According to PET-OMAD-S (machine-learned potential), GaAl2BN4 (space group Pm) has a mean atomic volume of 9.4 Å³/atom.

According to PBEsol, In$_2$Al$_4$P$_3$Sb$_3$ (space group No. 156) (-2% biaxial strain in the (11-20) plane) (remark: without LO-TO splitting) has a highest Γ-point phonon frequency of 444 cm^-1.

In experiments on LaNbO4 (C2/c), the volume is 13.95 Å³/atom (diffraction). According to PET-OMat-S (machine-learned potential), LaNbO4 (space group I41/a) has a mean atomic volume of 14.5 Å³/atom.

According to HSE06+D3(BJ), SrBi$_2$O$_4$ (space group No. 12) has a calculated bandgap of 3.72 eV.

According to HSE06, ordered LiTa$_{0.5}$Nb$_{0.5}$O$_3$ (space group No. 44) has a calculated bandgap of 4.19 eV.

At the HSE06 level, actinium oxide (space group No. 164) (at 16 GPa) (remark: without LO-TO splitting) shows a highest Γ-point phonon frequency of 462 cm^-1.

At the GLLB-SC level, BeSiP2 (space group Pna21) shows a hole effective mass (harmonic mean over directions) of 0.414 m₀.

According to r²SCAN+D3(BJ), Li$_2$CS$_3$ (space group No. 11) has an average of the 5 shortest interatomic distances from the Li site of 2.612 Å.

According to HSE06, Au$_3$VSe$_4$ (space group No. 215) (+0.75% biaxial strain in the (110) plane) has a lowest ω$_{opt}$(Γ) (< 0 if imaginary) of 29.17 cm^-1.

Measurements on BaCu2Se2 (Pnma) find a band gap of 1.63 eV (diffuse reflectance). According to GW (G0W0 from HSE06), BaCu$_2$Se$_2$ (space group No. 164) has a calculated direct band gap of 1.514 eV.

At the HSE06 level, Au$_2$HgSnSeTe$_3$ (space group No. 8) shows a heat of formation of -0.18 eV per atom.

At the SevenNet-l3i5 (machine-learned potential) level, VNbCN (space group No. 166) shows a heat of formation of -0.72 eV per atom.

According to PBEsol, Ge4RuP4 (space group P1) (-3% biaxial strain in the (001) plane) has an elastic strain energy of 23.27 meV atom⁻¹ and an average in-plane stress (tensile positive) of -7.156 GPa.

At the HSE06 level, Ta$_2$CN (space group No. 156) shows a density of states within about 0.2 eV of the Fermi energy of 0.436 states/eV per atom and a ⟨v$_F$⟩ of 4.483 10⁵ m/s.

According to HISS, IrAgCu$_2$ (space group No. 123) (at 10 GPa) has a lowest ω$_{opt}$(Γ) (< 0 if imaginary) of 97.10 cm^-1.

At the LDA level, ordered Sc$_{0.75}$In$_{0.25}$N (space group No. 65) (+4.5% biaxial strain in the (001) plane, other dimensions held) shows a calculated bandgap of 0.55 eV.

At the HSE06 level, PbCdS2 (space group Pmn21) (at 1 GPa) shows a calculated direct band gap of 1.345 eV.

According to r²SCAN, HfTa$_3$Nb$_2$C$_3$ (space group No. 156) has a mean atomic volume of 14.3 Å³/atom.

At the r²SCAN+rVV10 level, VNiSi (space group No. 12) shows a heat of formation of -0.46 eV per atom.

According to r²SCAN+SOC, SnGe$_2$C (space group No. 160) (-1% biaxial strain in the (0001) plane) has a density of states within about 0.2 eV of the Fermi energy of 0.044 states/eV per atom.

At the RS-DDH level, MgZn$_2$Se$_3$ (space group No. 119) (-3% biaxial strain in the (001) plane) shows a calculated bandgap of 2.86 eV.

According to r²SCAN, MoCu3 (space group Pm-3m) (on the lattice of MoZn3) has a density of states within about 0.2 eV of the Fermi energy of 1.046 states/eV per atom, a ⟨v$_F$⟩ of 2.169 10⁵ m/s, a spin polarization near the Fermi level of -71.65 % and a largest atomic spin magnetic moment of 1.679 μ_B.

According to r²SCAN+rVV10, Fe3Cu3Sb2As (space group P-6) (remark: not the ground state) has a calculated bandgap of 0.00 eV.

According to PBEsol, ordered Al$_{0.5}$In$_{0.5}$P$_{0.5}$As$_{0.25}$Sb$_{0.25}$ (space group No. 1) has an average electron effective mass of 0.10 m₀.